γ-TiFeH2 (No. 65) | r2SCAN | V/N 7.7 Å3/atom; vs experiment: TiFeH2 (P2/m): volume = 7.78 Å³/atom (diffraction)
trigonal VPS3 (No. 162) | r2SCAN+rVV10 | V/N 19.3 Å3/atom
cubic Lu3ZrRh4 (No. 229) | PBE | V/N 18.7 Å3/atom
tetragonal SrCeN2 (No. 129) | r2SCAN | V/N 17.4 Å3/atom; vs experiment: SrCeN2 (R-3m): volume = 17.00 Å³/atom (diffraction)
LiOH·2H2O (P4mm) | r2SCAN+rVV10 | V/N 8.1 Å3/atom
orthorhombic BeCO3 (No. 40) | r2SCAN | V/N 10.3 Å3/atom
SrCN2 (I4/mcm) | HSEsol | V/N 13.5 Å3/atom; vs experiment: SrCN2 (R-3m): volume = 17.12 Å³/atom (293 K, diffraction)
orthorhombic TaMn2B4 (No. 71) | r2SCAN | V/N 8.8 Å3/atom